Computed values

[MACE-MPA-0 (machine-learned potential)] ZrTiCaPbO6 (F-43m, cubic): lowest zone-centre optic mode frequency (negative when imaginary) = -190.9 cm^-1
[PBE] HgIr4Mn2Ge (R-3m, rhombohedral), in the unit cell of Mn2Co4HgGe: density of states within about 0.2 eV of the Fermi energy = 0.537 states/eV per atom, near-EF spin polarization = 86.22 %, largest atomic spin magnetic moment = 3.181 μ_B
[MACE-MPA-0 (machine-learned potential)] NbZrBa2O6 (P4/mmm, tetragonal), relaxed from P4mm: ΔE relative to P4/mmm = 0.00 meV per atom
[PBEsol] CoRuV4 (P4/mmm): calculated density = 6.867 g/cm^3, average nearest-neighbour interatomic distance = 2.404 Å, a-axis lattice constant = 3.938 Å, c-axis lattice parameter = 5.672 Å, mean bond length between the V site and its 9 nearest neighbours = 2.618 Å
[GFN1-xTB (tight binding)] 2H-silicon carbide (P6_3mc, hexagonal): ΔE relative to P3m1 = 22.94 meV per atom
[PET-OMAD-S (machine-learned potential)] Cd2MgSSe2 (Imm2, orthorhombic), biaxially strained by -2.4% in the (001) plane (remark: without LO-TO splitting): highest optical phonon frequency at Γ = 334 cm^-1
[WC] HfVTe4 (P2/m): density of states within about 0.2 eV of the Fermi energy = 0.545 states/eV per atom, near-EF spin polarization = 63.06 %, largest atomic spin magnetic moment = 1.455 μ_B
[LDA] SnWS3Se (P3m1, trigonal): density of states within about 0.2 eV of the Fermi energy = 0.230 states/eV per atom
[GFN1-xTB (tight binding)] ordered Ge0.2Si0.8C (Cm, monoclinic): electron effective mass = 0.41 m0
[vdW-DF-cx] B2 MgSc (Pm-3m), on the lattice of MgLu: density of states within about 0.2 eV of the Fermi energy = 1.294 states/eV per atom, avg. Fermi velocity vF = 3.170 10⁵ m/s
[HSE06@PBE] GaInS3 (C2/m, monoclinic), biaxially strained by +1% in the (001) plane: computed bandgap = 1.62 eV; vs observed: unstrained GaInS3 (P61): band gap 2.73 eV (imaging spectroscopic ellipsometry)
[PBEsol] Li4SrN2 (I41/amd), -0.5% biaxial strain in the (001) plane: a-axis lattice constant = 3.768 Å, c-axis lattice parameter = 26.76 Å, calculated density = 2.507 g/cm^3, average nearest-neighbour interatomic distance = 2.052 Å, min. Li–1NN distance = 1.887 Å, longest Li–X distance (X = first-shell neighbor) = 2.207 Å; vs observed: unstrained Li4SrN2 (I41/amd): a = 3.822, c = 27.042 Å
[PBEsol] In3GaN4 (P3m1), +2.4% biaxial strain in the (10-10) plane: volume per atom = 14.9 Å³/atom
[PBEsol] SnCdCu2O4 (C2/m, monoclinic) (remark: without LO-TO splitting): highest optical phonon frequency at Γ = 651 cm^-1
[r2SCAN] YAg3Br6 (Fm-3m, cubic): formation enthalpy = -0.88 eV per atom
[PBEsol] Ta (Im-3m): volume per atom = 17.7 Å³/atom; vs observed: volume 18.06 Å³/atom (diffraction)